crystal	space group	case	method	remark	result	measured
monoclinic TaNb2P3	No. 8	ε_[010] = -1.5%, uniaxial	MACE-MPA-0+D3(BJ) (machine-learned potential)	-	average volume per atom 15 Å^3/atom	-
InGaSTe	Pmn21	-1.5% uniaxial strain along [100]	RPBE	doubtful	calculated bandgap energy 0.7 eV	-
rhombohedral PbNi3SnS2	No. 166	biaxially strained by -1.2% in the (0001) plane	DFT (PBE)	-	average volume per atom 17 Å^3/atom	-
theta-tantalum nitride	-	-	DFT (PBE)	-	DOS near EF (about ±0.2 eV) 0.034 states/eV per atom; GH 242.6 GPa; Young's modulus E in the Hill approximation 586.5 GPa; second-order elastic constant C11 639.4 GPa; second-order elastic constant C12 199.6 GPa; second-order elastic constant C13 133.6 GPa	TaN (hexagonal): Young's modulus = 590 GPa
rhombohedral Ga2ScAlO6	No. 148	-	DFT (PBEsol)	-	average volume per atom 10 Å^3/atom	-
trigonal AgNiSn2	No. 164	-	DFT (PBE)	-	average volume per atom 20 Å^3/atom	-
hexagonal Ni4Bi3Sb	No. 187	-	MACE-MPA-0 (machine-learned potential)	-	minimum optical phonon frequency ω_min at the Γ point (imaginary modes negative) 59.40 1/cm	-
RuSi	P-6m2	-	DFT (PBEsol)	-	formation energy -0.5 eV per atom	RuSi (phase not stated): formation enthalpy = -84.5 kJ/mol (298 K)
rhombohedral ordered MgSn0.5Ge0.5O3	No. 146	ε_[1-100] = +1.6%, uniaxial	DFT (PBEsol)	doubtful	hole effective mass mh* harmonically averaged over directions 1.899 m_e	-
BaMnO3	R3m	+4.5% biaxial strain in the (0001) plane	optB88-vdW	doubtful	hole effective mass mh* harmonically averaged over directions 3.550 m_e	-
orthorhombic PbSnSSe	No. 25	ε_[001] = -4.5%, uniaxial	DFT (PBEsol)	-	longest Se–neighbour distance in the first coordination sphere 2.974 angstrom; average transverse strain 1.317 %	-
cubic S (sulfur)	No. 221	-	DFT (PBE)	-	average volume per atom 17 Å^3/atom	S (Fddd): volume = 25.76 Å³/atom (298 K, diffraction)
tetragonal MnCl2 (manganese(II) chloride)	No. 137	-	PBE+D3(BJ)	not the ground state	density ρ 2.722 g cm⁻³; ⟨dNN⟩ 2.365 angstrom; cell length a 3.881 angstrom; average nearest-neighbor distance at the 4-coordinate Mn site 2.365 angstrom	MnCl2 (C19, R-3m): density = 2.977 g/cm³
NiAs-type aluminum arsenide	-	-	DFT (PBE)	-	DOS near EF (about ±0.2 eV) 0.206 states/eV per atom; Fermi velocity averaged over the Fermi surface 6.456 10⁵ m/s	-
PbF2	Fm-3m	-	RPBE	-	average volume per atom 18 Å^3/atom	volume = 17.46 Å³/atom (diffraction)
monoclinic ordered Hf0.5Zr0.5O2	No. 12	-	DFT (PBE)	-	me* 0.90 m_e	-